Computed values

According to HSE06, monoclinic PrVO3 in P21/c (remark: 4f moments left out) has a sizes of the largest moments within atomic spheres (V) of 1.50 μB. In experiments on PrVO3 (P21/c), the ordered moment is 1.36 μB (single crystal, for V, 10 K, single-crystal neutron diffraction).